Simulation summary

ZrCaN2 (space group No. 129) was studied in PBEsol, where its calculated minimum direct band gap equals 1.422 eV. C20H14F4O4 (space group P-1) (at 2 GPa) was studied in DD-r²SCANH, where its calculated minimum direct band gap equals 4.713 eV. Within HSE06, GaLaN2 (space group No. 152) (-3.6% strain applied along the [0001] axis) is found to have a calculated minimum direct band gap of 4.045 eV, a harmonic average of the effective mass of holes over crystal directions of 1.284 m_0, a strain energy per atom of 11.75 meV per atom and a uniaxial stress (+ tensile, − compressive) of -6.874 GPa. 4H-GeC (space group No. 186) was studied in PBEsol, where its calculated minimum direct band gap equals 3.128 eV. C5H5NO3S (space group No. 14) was studied in HSE06+D3, where its calculated minimum direct band gap equals 4.357 eV. Within v2-sregTM, Ga3AlP2As2 (space group Fmm2) (+1.5% biaxial strain in the (100) plane, other dimensions held) is found to have a calculated minimum direct band gap of 1.451 eV. Within r2SCAN, CdTiO3 (space group Pmc21) is found to have a calculated minimum direct band gap of 2.739 eV. As measured, CdTiO3 (Pnma) has a band gap of 2.8 eV (powder, diffuse reflectance). Within HSE06+D3, C26H8Br2F14N2O4 (space group No. 2) is found to have a calculated minimum direct band gap of 2.577 eV.